According to r²SCAN, SrNi4Si (Pnma) has an atomic volume of 14.8 Å³/atom.

At the r²SCAN+rVV10 level, ScSrO$_{2}$ (P2$_{1}$/m) shows a ΔH$_{f}$ of -3.17 eV/atom.

At the HSE level, ZnNiO2 (I41/amd) shows a ΔH$_{f}$ of -1.44 eV/atom.

According to r²SCAN+rVV10, LaBiPdS5 (P21) has a ΔH$_{f}$ of -1.03 eV/atom.

According to r²SCAN, Fe$_{4}$ZrSi$_{2}$(010) surface (Pnnm) has an E$_{vac}$ − E$_{F}$ of 3.82 eV.

At the r²SCAN level, Fe$_{3}$MnB$_{8}$ (Pm) shows a modulus of rigidity (G) of 236 GPa and an E of 569 GPa.

When Ga2O3 (C2/m) is measured, the volume is 10.44 Å³/atom (273 K, diffraction). At the r²SCAN+rVV10 level, Ga2O3 (Cmc21) shows an atomic volume of 14.1 Å³/atom.

According to r²SCAN+U, Co$_{3}$CuO$_{5}$ (P3m1) has a ΔH$_{f}$ of -0.96 eV/atom.

According to r²SCAN+U, SrMnGeO5 (P63/mmc) has a ΔH$_{f}$ of -2.21 eV/atom.

According to r²SCAN+U+rVV10, CoBi$_{2}$O$_{5}$ (Pmc2$_{1}$) has a magnetization M of 0.00 μB per atom.

At the r²SCAN level, NbY$_{2}$O$_{5}$ (P$\bar{1}$) shows an atomic volume of 16.4 Å³/atom.

According to r²SCAN+rVV10, ScAlZrSe5 (Pmn21) has a calculated electronic band gap of 0.96 eV.